Simulation summary

crystal, functional, mean atomic volume [Å^3/atom], experiment
vulcanite (CuTe), PBE+D3(BJ), 21, volume 21.37 Å³/atom (diffraction)